## AgCuFe2O4 (space group P-6m2)
SevenNet-l3i5 (machine-learned potential) results
shear modulus (Hill average): 39.63 GPa
Young's modulus (Hill average): 108.2 GPa
elastic constant C11: 176.8 GPa
elastic constant C12: 83.66 GPa
elastic constant C13: 94.31 GPa
elastic constant C33: 372.7 GPa

## W2PtCo2Si4 (space group P3m1)
PBEsol results
remark: without LO-TO splitting
top optical phonon: 366 cm-1

## B2 iron monosilicide, -1% uniaxial deformation along [001]
HSE06 results
theoretical band gap: 0.00 eV
expt.: unstrained FeSi (B20, P213): band gap 0.05 eV (at low temperature, approximate)

## C3H6N10O3 (space group P1), at 8 GPa
MACE-MPA-0+D3(BJ) (machine-learned potential) results
volume: 8.3 Å³/atom
expt.: C3H6N10O3 (P1) at ambient pressure: volume 9.53 Å³/atom (296 K, diffraction)

## NaMg2AlSe4 (space group I-42m)
PET-OMat-S (machine-learned potential) results
energy of formation: -1.14 eV/atom

## Nb5CrC3N3 (space group P3m1)
PET-OMat-S (machine-learned potential) results
bulk modulus: 293 GPa

## carbon diselenide (space group Pa-3), under an applied pressure of 1.5 GPa
LDA results
mean electron mass: 1.21 m_e

## Ba3Mg2Cu2As4 (space group P-3m1)
HSE06 results
onset of strong absorption (10 per μm): 1.946 eV
reflectance at 589 nm: 35.42 %
refractive index at 589 nm: 3.847
extinction coefficient at 589 nm: 0.579
refractive index at 193 nm: 1.505
extinction coefficient at 193 nm: 2.314

## triiron aluminide (space group Fm-3m), -3.6% uniaxial deformation along [111]
TM results
volume: 11.2 Å³/atom

## Ca2USb2O10 (space group C2/m)
PBEsol+U results
volume: 14.1 Å³/atom

## β-TaNO (space group P21/c), applied [001]–[010] shear of +1.5%
r²SCAN0 results
theoretical smallest direct gap: 4.393 eV
expt.: unstrained TaNO (P21/c): smallest direct gap 2.67 eV (powder, optical)

## CuAu6In2 (space group C2/m)
BLYP results
density of states within about 0.2 eV of the Fermi level: 0.295 states/eV per atom

## Cd3Hg2S3Te2 (space group I-4m2), +2.4% uniaxial deformation along [001]
Stillinger-Weber (force field) results
volume: 28.3 Å³/atom

## strontium stannate (space group P4/mbm), lattice parameters set to CaSnO3 values
r2SCAN results
mean distance to the nearest neighbour: 2.127 Å
mean distance from the Sr site to its 8 nearest neighbours: 2.670 Å

## MnAlSbS (space group R3m)
r²SCAN+SOC results
remark: not the ground state
net moment: 1.25 μB/atom

## C5H4F2OS2 (space group C2/c)
r²SCAN+D3(BJ) results
shear modulus (Hill average): 4.29 GPa
Young's modulus (Hill average): 10.87 GPa
Poisson's ratio (Hill average): 0.267

## Hf4BP3 (space group Pm-3m), under an applied pressure of 6 GPa
SCAN results
density of states within about 0.2 eV of the Fermi level: 0.326 states/eV per atom

## RbLiPb2S3 (space group Cm)
r2SCAN results
remark: doubtful: it relaxed to a cell whose proportions differ from the given one's by over 8%
lowest optical phonon at the zone centre (negative if imaginary): 40.89 cm⁻¹
mean electronic relative permittivity: 5.673
long-wavelength refractive index (mean over directions): 2.382

## Pd4CuIn (space group F-43m)
LDA results
volume: 15.6 Å³/atom

## Ta2TiWCo8 (space group P-4m2), under an applied pressure of 6 GPa
PBEsol results
volume: 11.7 Å³/atom

## Pb2Hg2SnSe5 (space group R3m)
PET-MAD-S 1.6 (machine-learned potential) results
remark: without LO-TO splitting
top optical phonon: 150 cm-1

## Tl2Al3P3S3 (space group Pmm2)
PBEsol results
energy of formation: -0.38 eV/atom

## CsInBiH (space group P3m1), -1% biaxial strain parallel to (0001)
HSE06 results
remark: doubtful
theoretical band gap: 0.56 eV

## C10H24Cu2N4O8 (space group P-1), at 2 GPa
LDA results
remark: not the ground state; doubtful
mean electron mass: 2.30 m_e